DFT results

1. zinc-blende tantalum carbide: GGA-PBEsol mean atomic volume 13.8 Å³/atom [observed: TaC (Fm-3m): volume = 11.04 Å³/atom (diffraction)]
2. tetragonal copper scandium oxide (CuScO2) (P4/mmm, #123): DFT-LDA E_form -2.16 eV atom⁻¹
3. tetragonal tantalum arsenide (TaAs) (I41md, #109), biaxially strained by +1.5% in the (110) plane: GGA-PBEsol length of lattice vector a 3.448 Å, c-axis lattice parameter 11.78 Å, volumetric mass density 12.14 g/cm3, average distance from each atom to its closest neighbor 2.601 Å, smallest first-neighbour distance of arsenic 2.601 Å, maximum distance from As to its first-shell neighbors 2.649 Å [observed: unstrained TaAs (tetragonal NbAs-type, I41md): a = 3.437, c = 11.646 Å (300 K, powder XRD)]
4. rhombohedral PtCo3SnS2 (R-3m, #166), +1.6% uniaxial strain parallel to [0001]: GGA-PBEsol total magnetic moment per atom 0.39 μB/atom